DFT results

When YLuO3 (space group Pnma) is calculated with r²SCAN, the lattice constant a is 5.854 Å, the b-axis length is 8.254 Å, the c-axis lattice parameter is 5.576 Å, the theoretical density is 7.689 g/cm^3, the mean distance to the closest neighbouring atom is 2.193 Å and the d_min(Y–first shell) is 2.228 Å.
We ran r²SCAN on Cs2SeI4 (space group I4/mmm) (+1.5% biaxial strain in the (001) plane) and found that its lattice constant a is 8.584 Å, its c-axis lattice parameter is 10.22 Å, its theoretical density is 3.760 g/cm^3, its mean distance to the closest neighbouring atom is 3.161 Å, its d_min(Cs–first shell) is 3.972 Å and its maximum first-shell bond length around cesium is 3.972 Å.
When InGa3AlSb5 (space group No. 44) is calculated with r²SCAN, the lattice constant a is 4.403 Å, the b-axis length is 4.404 Å, the c-axis lattice parameter is 31.14 Å, the theoretical density is 5.279 g/cm^3 and the mean distance to the closest neighbouring atom is 2.683 Å.
When ZrRhNiCu (space group No. 47) (ε_[001] = +3%, uniaxial) is calculated with r²SCAN, the lattice constant a is 3.573 Å, the b-axis length is 3.870 Å, the c-axis lattice parameter is 4.105 Å, the theoretical density is 9.257 g/cm^3, the mean distance to the closest neighbouring atom is 2.633 Å and the d_min(Rh–first shell) is 2.633 Å.
When ScPtNiZn (space group No. 22) is calculated with r²SCAN, the lattice constant a is 5.677 Å, the b-axis length is 5.682 Å, the c-axis lattice parameter is 7.243 Å, the theoretical density is 10.35 g/cm^3, the mean distance to the closest neighbouring atom is 2.704 Å and the mean bond length at the Zn site for 12-fold coordination is 2.749 Å.
We ran HSE06+D3 on rhombohedral MoS2 (ε_[1-100] = +1%, uniaxial) and found that its lattice constant a is 3.157 Å, its c-axis lattice parameter is 18.60 Å, its theoretical density is 4.996 g/cm^3, its mean distance to the closest neighbouring atom is 2.381 Å, its d_min(Mo–first shell) is 2.381 Å and its maximum first-shell bond length around molybdenum is 2.390 Å. In the lab, unstrained MoS2 (3R, R3m) shows a = 3.16, c = 18.33 Å and a density of 5.0098 g/cm³ (single crystal).
When AlAs (space group No. 136) is calculated with HSE, the lattice constant a is 6.906 Å, the c-axis lattice parameter is 4.036 Å, the theoretical density is 3.517 g/cm^3 and the mean distance to the closest neighbouring atom is 2.445 Å. As measured, AlAs (zincblende, F-43m) has a density of 3.7 g/cm³ (298 K).
When Sr4NiPtCu2P4 (space group No. 44) (ε_biax = +1% in the (001) plane) is calculated with r²SCAN, the lattice constant a is 4.075 Å, the b-axis length is 17.86 Å, the c-axis lattice parameter is 6.951 Å, the theoretical density is 5.614 g/cm^3, the mean distance to the closest neighbouring atom is 2.586 Å and the d_min(P–first shell) is 2.209 Å.
We ran HSE on chalcopyrite CuGaS2 (space group I-42d) (+0.75% biaxial strain in the (001) plane) and found that its lattice constant a is 5.406 Å, its c-axis lattice parameter is 10.44 Å, its theoretical density is 4.296 g/cm^3, its mean distance to the closest neighbouring atom is 2.305 Å, its d_min(S–first shell) is 2.296 Å and its maximum first-shell bond length around sulfur is 2.334 Å. Measurements on unstrained CuGaS2 (chalcopyrite, I-42d) find a = 5.35, c = 10.46 Å (298 K). Measurements on unstrained CuGaS2 (gallite, I-42d) find a density of 4.35 g/cm³ (calculated from X-ray cell).
We ran r²SCAN on Zn3SSe2 (space group P31m) and found that its lattice constant a is 6.814 Å, its c-axis lattice parameter is 6.462 Å, its theoretical density is 4.935 g/cm^3 and its mean distance to the closest neighbouring atom is 2.384 Å.
When Rb2CdSnCl6 (space group No. 148) is calculated with HSE, the lattice constant a is 7.660 Å, the c-axis lattice parameter is 18.26 Å, the theoretical density is 3.300 g/cm^3, the mean distance to the closest neighbouring atom is 2.799 Å and the mean bond length at the Rb site for 9-fold coordination is 3.641 Å.
When GaB2N2P (space group No. 119) (external pressure of 3 GPa) is calculated with r²SCAN, the lattice constant a is 2.976 Å, the c-axis lattice parameter is 12.89 Å, the theoretical density is 4.374 g/cm^3, the mean distance to the closest neighbouring atom is 1.774 Å, the d_min(N–first shell) is 1.707 Å and the maximum first-shell bond length around nitrogen is 1.915 Å.
We ran r²SCAN on ordered ScTe0.5Se0.5 (space group No. 187) (ε_[0001] = +3%, uniaxial) and found that its lattice constant a is 3.908 Å, its c-axis lattice parameter is 7.021 Å, its theoretical density is 5.301 g/cm^3, its mean distance to the closest neighbouring atom is 2.823 Å, its d_min(Se–first shell) is 2.785 Å and its maximum first-shell bond length around selenium is 2.785 Å.
When CrMo2Ir6Zn3 (space group No. 65) is calculated with r²SCAN, the lattice constant a is 3.948 Å, the b-axis length is 11.85 Å, the c-axis lattice parameter is 7.146 Å, the theoretical density is 15.83 g/cm^3 and the mean distance to the closest neighbouring atom is 2.633 Å.
When TaMn4Ru (space group F-43m) (-2% biaxial strain in the (111) plane) is calculated with r²SCAN, the lattice constant a is 6.582 Å, the theoretical density is 11.70 g/cm^3, the mean distance to the closest neighbouring atom is 2.424 Å, the d_min(Mn–first shell) is 2.266 Å, the maximum first-shell bond length around manganese is 2.362 Å and the (111) out-of-plane strain is 1.787 %.
We ran r²SCAN on TiNbMnRu (space group No. 35) and found that its lattice constant a is 4.327 Å, its b-axis length is 4.331 Å, its c-axis lattice parameter is 6.129 Å, its theoretical density is 8.582 g/cm^3, its mean distance to the closest neighbouring atom is 2.628 Å and its mean bond length at the Nb site for 14-fold coordination is 2.835 Å.
When TaGaSeCl4 (space group No. 5) is calculated with r2SCAN+rVV10, the lattice constant a is 10.98 Å, the b-axis length is 5.669 Å, the c-axis lattice parameter is 6.537 Å, the theoretical density is 4.272 g/cm^3, the mean distance to the closest neighbouring atom is 2.415 Å and the cell angle beta (conventional cell) is 115.7 degrees.
We ran r²SCAN on AlB5N6 (space group No. 156) and found that its lattice constant a is 2.645 Å, its c-axis lattice parameter is 13.14 Å, its theoretical density is 3.442 g/cm^3, its mean distance to the closest neighbouring atom is 1.576 Å, its d_min(N–first shell) is 1.529 Å and its maximum first-shell bond length around nitrogen is 1.618 Å.
We ran r²SCAN on NbW4Mo (space group No. 2) and found that its lattice constant a is 4.503 Å, its b-axis length is 5.281 Å, its c-axis lattice parameter is 5.282 Å, its theoretical density is 15.84 g/cm^3, its mean distance to the closest neighbouring atom is 2.748 Å and its mean bond length at the Nb site for 8-fold coordination is 2.765 Å.
We ran HSE on TiSiC2 (space group No. 156) and found that its lattice constant a is 3.230 Å, its c-axis lattice parameter is 5.102 Å, its theoretical density is 3.600 g/cm^3, its mean distance to the closest neighbouring atom is 1.912 Å, its d_min(Ti–first shell) is 1.964 Å and its maximum first-shell bond length around titanium is 2.100 Å.
When ordered Sn0.5Ge0.5 (space group No. 51) (external pressure of 2 GPa) is calculated with r²SCAN, the lattice constant a is 4.259 Å, the b-axis length is 4.290 Å, the c-axis lattice parameter is 6.102 Å, the theoretical density is 5.699 g/cm^3, the mean distance to the closest neighbouring atom is 2.568 Å and the d_min(Sn–first shell) is 2.624 Å.
We ran GGA-PBEsol on BaRh2P2 (space group No. 139) and found that its lattice constant a is 3.905 Å, its c-axis lattice parameter is 12.56 Å, its theoretical density is 7.024 g/cm^3 and its mean distance to the closest neighbouring atom is 2.535 Å. As measured, it has a = 3.931, c = 12.574 Å (ThCr2Si2-type tetragonal, single crystal, single-crystal X-ray diffraction).
When GaAl3P2As2 (space group No. 25) (external pressure of 4.5 GPa) is calculated with r²SCAN, the lattice constant a is 3.878 Å, the b-axis length is 3.878 Å, the c-axis lattice parameter is 10.94 Å, the theoretical density is 3.659 g/cm^3, the mean distance to the closest neighbouring atom is 2.365 Å and the d_min(Al–first shell) is 2.341 Å.
We ran r²SCAN on 8H-SiC (space group P63mc) (-3% uniaxial strain along [1-100]) and found that its lattice constant a is 3.016 Å, its c-axis lattice parameter is 20.18 Å, its theoretical density is 3.292 g/cm^3, its mean distance to the closest neighbouring atom is 1.856 Å, its d_min(Si–first shell) is 1.855 Å and its maximum first-shell bond length around silicon is 1.890 Å. In the lab, unstrained SiC (2H, P63mc) shows a density of 3.214 g/cm³. In the lab, unstrained SiC (8H, P63mc) shows a = 3.079, c = 20.147 Å.
We ran r2SCAN+D3(BJ) on Hf2Se3Te (space group P3m1) (-1.5% uniaxial strain along [1-100]) and found that its lattice constant a is 3.761 Å, its c-axis lattice parameter is 12.78 Å, its theoretical density is 7.587 g/cm^3, its mean distance to the closest neighbouring atom is 2.690 Å, its d_min(Te–first shell) is 2.859 Å and its maximum first-shell bond length around tellurium is 2.875 Å.
We ran r²SCAN on Zr2VB4 (space group No. 71) and found that its lattice constant a is 3.122 Å, its b-axis length is 3.353 Å, its c-axis lattice parameter is 14.76 Å, its theoretical density is 5.946 g/cm^3, its mean distance to the closest neighbouring atom is 2.039 Å and its d_min(B–first shell) is 1.726 Å.
When ordered Hf0.75Ti0.25O2 (space group No. 12) (ε_biax = -2.4% in the (001) plane) is calculated with r²SCAN, the lattice constant a is 9.298 Å, the b-axis length is 6.167 Å, the c-axis lattice parameter is 4.924 Å, the theoretical density is 8.367 g/cm^3, the mean distance to the closest neighbouring atom is 2.001 Å and the d_min(O–first shell) is 1.956 Å.
We ran r²SCAN on GaAl3P2Bi2 (space group No. 160) (ε_biax = +1.5% in the (0001) plane) and found that its lattice constant a is 4.241 Å, its c-axis lattice parameter is 40.89 Å, its theoretical density is 4.933 g/cm^3, its mean distance to the closest neighbouring atom is 2.501 Å, its d_min(Ga–first shell) is 2.532 Å and its maximum first-shell bond length around gallium is 2.736 Å.
When ordered LiCl0.5Br0.5 (space group No. 115) (external pressure of 0.5 GPa) is calculated with r²SCAN, the lattice constant a is 3.985 Å, the c-axis lattice parameter is 5.586 Å, the theoretical density is 2.419 g/cm^3, the mean distance to the closest neighbouring atom is 2.404 Å, the d_min(Br–first shell) is 2.496 Å and the maximum first-shell bond length around bromine is 2.496 Å.
We ran r²SCAN on ScNbO4 (space group C2/m) and found that its lattice constant a is 12.87 Å, its b-axis length is 3.901 Å, its c-axis lattice parameter is 6.854 Å, its theoretical density is 4.076 g/cm^3, its mean distance to the closest neighbouring atom is 1.929 Å and its cell angle beta (conventional cell) is 107.1 degrees.
We ran GGA-PBEsol on Cu2CoI4 (space group No. 121) and found that its lattice constant a is 5.915 Å, its c-axis lattice parameter is 11.56 Å, its theoretical density is 5.695 g/cm^3 and its mean distance to the closest neighbouring atom is 2.539 Å.
When Sr2Mn2OTe2F2 (space group No. 139) (ε_[110] = -0.5%, uniaxial) is calculated with HSE, the lattice constant a is 4.220 Å, the c-axis lattice parameter is 20.61 Å, the theoretical density is 5.379 g/cm^3, the mean distance to the closest neighbouring atom is 2.482 Å, the d_min(O–first shell) is 2.110 Å and the maximum first-shell bond length around oxygen is 2.110 Å.